{"compound": "(0001)-oriented hcp Pb surface", "space_group": "P6_3/mmc, No. 194", "system": "film thickness 11.9 Å", "method": "PBEsol", "average DOS within approximately ±0.2 eV of the Fermi level [states/eV per atom]": 0.512}
{"compound": "tetragonal ordered In0.5Al0.5Sb", "space_group": "P-4m2, No. 115", "system": "Ge_Sb, substituted fraction x = 1/16", "method": "PBEsol", "a-axis lattice constant [angstrom]": 4.438, "unit cell dimension c [angstrom]": 6.366, "average of the 4 shortest interatomic distances from the doping site [angstrom]": 2.551, "atomic volume change ΔΩ/Ω_0 [%]": -1.370}
{"compound": "Ti2HfCN2", "space_group": "P3m1", "system": "Zr substituting for Hf, 1 in 4", "method": "PBE", "a-axis lattice constant [angstrom]": 3.115, "unit cell dimension c [angstrom]": 7.571, "average of the 6 shortest interatomic distances from the doping site [angstrom]": 2.269, "atomic volume change ΔΩ/Ω_0 [%]": 0.327}
{"compound": "(001)-oriented β-GaAlO3 surface", "system": "film thickness 22.2 Å", "method": "PBE", "ionization potential (IP) [eV]": 6.8}
{"compound": "monoclinic Al3InBP5", "space_group": "Cm, No. 8", "method": "PBE", "remark": "doubtful: the cell and its end members may not have kept one structure", "ΔE_mix vs. Cm In4BP5 and Cm Al4BP5 [meV per atom]": 6.318}
{"compound": "Cd6S3Te2Se", "space_group": "P31m", "method": "Stillinger-Weber (force field)", "G_H [GPa]": 29.37, "Hill-averaged Young's modulus [GPa]": 74.20, "highest phonon frequency at q = 0 for the cell used in the calculation [cm^-1]": 352.6, "ΔE_mix vs. P3m1 Cd2SSe and P3m1 Cd2STe [meV per atom]": -0.218, "isotropic Poisson ratio (VRH)": 0.263, "polycrystalline longitudinal sound velocity [km s⁻¹]": 4.099}
{"compound": "PtNiSi2", "space_group": "Pmc21", "system": "Cu substituting for Ni (next to 2 Ni, 2 Pt and 6 Si), 25% Cu", "method": "PBE", "average DOS within approximately ±0.4 eV of the Fermi level [states/eV per atom]": 0.318}
{"compound": "monoclinic Na9Sb2P", "space_group": "C2/m, No. 12", "system": "Ge_Sb, substituted fraction x = 1/4", "method": "PBEsol", "remark": "doubtful: the moment doesn't fit the electron count, so bands are partly filled on this k-mesh", "total magnetic moment per cell [μB]": 0.777, "highest spin magnetic moment among all atomic sites [μB]": 0.159}
{"compound": "(110)-oriented elpasolite Rb2NaCoF6 surface", "system": "film thickness 6.1 Å", "method": "r2SCAN", "conduction band minimum below the vacuum level [eV]": 5.2}
{"compound": "(100)-oriented tetragonal Pd3Ag surface", "space_group": "I4/mmm, No. 139", "system": "film thickness 3.9 Å", "method": "PBE", "average DOS within approximately ±0.2 eV of the Fermi level [states/eV per atom]": 1.376}
{"compound": "(11-20)-oriented rhombohedral ordered In0.6Ga0.4P0.4As0.6 surface", "space_group": "R3m, No. 160", "system": "film thickness 8.3 Å", "method": "PBEsol", "surface energy γ [J/m²]": 0.6}
{"compound": "tetragonal ordered Hf0.5Zr0.5O2", "space_group": "I-4m2, No. 119", "method": "PBE", "remark": "doubtful: it includes the strain energy of another functional's geometry", "formation enthalpy [eV atom⁻¹]": -3.5}
{"compound": "(010)-oriented orthorhombic YF3 surface", "space_group": "Pnma, No. 62", "system": "film thickness 10.4 Å", "method": "PBE", "mean NN distance [angstrom]": 2.226, "extent of the slab's atomic coordinates along the surface normal [angstrom]": 9.413, "minimum interatomic distance [angstrom]": 2.180}
{"compound": "(010)-oriented monoclinic AgCuO2 surface", "space_group": "C2/m, No. 12", "system": "film thickness 7.1 Å", "method": "LDA", "average DOS within approximately ±0.2 eV of the Fermi level [states/eV per atom]": 0.704}
{"compound": "trigonal ordered In0.5Ga0.5P0.5As0.5", "space_group": "P3m1, No. 156", "system": "neutral Vac_In (next to 4 As), 36-atom supercell", "method": "PBE", "remark": "doubtful", "total magnetic moment per cell [μB]": 0.008, "highest spin magnetic moment among all atomic sites [μB]": 0.001}
{"compound": "tetragonal Fe2As", "space_group": "P4/nmm, No. 129", "method": "PBEsol", "cell volume per atom [A^3/atom]": 12, "lab value": "volume 13.10 Å³/atom (diffraction)"}
{"compound": "ordered Al0.5In0.25Ga0.25Se", "system": "neutral Vac_Al (next to 1 In and 3 Se) in a sheet, supercell size: 32 atoms, reference: pure elements", "method": "PBE", "energy of formation [eV]": 2.4}
{"compound": "(010)-oriented monoclinic Ni3Al2Sb2 surface", "space_group": "Cm, No. 8", "system": "film thickness 7.9 Å", "method": "PET-OMat-S (machine-learned potential)", "surface energy γ [J/m²]": 1.1}
{"compound": "monoclinic YCl3", "space_group": "C2/m, No. 12", "system": "two-dimensional (2D) nanosheet, 2L", "method": "r2SCAN+D3(BJ)", "calculated bandgap [eV]": 5.4}
{"compound": "rhombohedral Sb2Se2Te", "space_group": "R-3m, No. 166", "system": "Mg_Sb, doped with 25% magnesium", "method": "PBE+D3(BJ)", "a-axis lattice constant [angstrom]": 4.067, "unit cell dimension c [angstrom]": 27.85, "average of the 6 shortest interatomic distances from the doping site [angstrom]": 2.861, "atomic volume change ΔΩ/Ω_0 [%]": -4.527}
{"compound": "osbornite (TiN)", "method": "r2SCAN", "formation enthalpy [eV atom⁻¹]": -2.0, "lab value": "formation enthalpy -337.9 kJ/mol (fcc metal lattice, 298 K)"}
{"compound": "(001)-oriented B1 RbCl surface", "system": "film thickness 16.3 Å", "method": "r2SCAN+D3(BJ)", "remark": "doubtful: it includes the strain energy of another functional's geometry", "surface energy γ [J/m²]": 0.2}
{"compound": "monoclinic ordered AgAsS1.5Te0.5Se", "space_group": "Cm, No. 8", "method": "PBE", "cell volume per atom [A^3/atom]": 28}
{"compound": "(11-20)-oriented rhombohedral Cd2NF surface", "space_group": "R-3m, No. 166", "system": "film thickness 5.2 Å", "method": "AM05", "surface energy γ [J/m²]": 1.2}